Computed values

MS-PBEl gives K2TlAsF6 in R3 a volume of 20 Å³/atom. In the lab, AgZr3 (P4/mmm) shows a volume of 20.78 Å³/atom (diffraction). r²SCAN predicts that AgZr<sub>3</sub> in #187 has a volume of 22 Å³/atom. PET-MAD-S 1.6 (machine-learned potential) gives Cs<sub>2</sub>RbWBr<sub>6</sub> in #225 a volume of 38 Å³/atom. HSE06 gives LaPtBi<sub>2</sub> in #129 a volume of 27 Å³/atom. LDA predicts that K<sub>4</sub>HClBr<sub>2</sub> in #10 has a volume of 29 Å³/atom. HSE06 predicts that MgPt<sub>2</sub>Si<sub>2</sub> in #12 has a volume of 16 Å³/atom. MS-PBEl predicts that TiNb<sub>2</sub> in #194 has a volume of 18 Å³/atom. PET-OMat-S (machine-learned potential) gives LiIrNiGa in Imm2 a volume of 12 Å³/atom. OFR2 predicts that Sc<sub>2</sub>SbO<sub>2</sub> in #139 has a volume of 16 Å³/atom. MACE-MPA-0 (machine-learned potential) predicts that Ti<sub>3</sub>InB<sub>4</sub> in #47 has a volume of 11 Å³/atom. SG4 predicts that HfTaNb<sub>7</sub> in #8 has a volume of 18 Å³/atom. r²SCAN gives Be5Zr in P6/mmm a volume of 10 Å³/atom. rVV10 predicts that MgNbVO<sub>2</sub>F<sub>8</sub> in #8 has a volume of 15 Å³/atom. r²SCAN gives TiTaPdAl<sub>3</sub> in #38 a volume of 16 Å³/atom. TPSS predicts that Ti<sub>2</sub>Pt<sub>2</sub>GeSi in #115 (-1.2% isotropic strain within the (001) plane) has a volume of 17 Å³/atom. PBEsol predicts that SrSe<sub>3</sub> in #113 has a volume of 25 Å³/atom.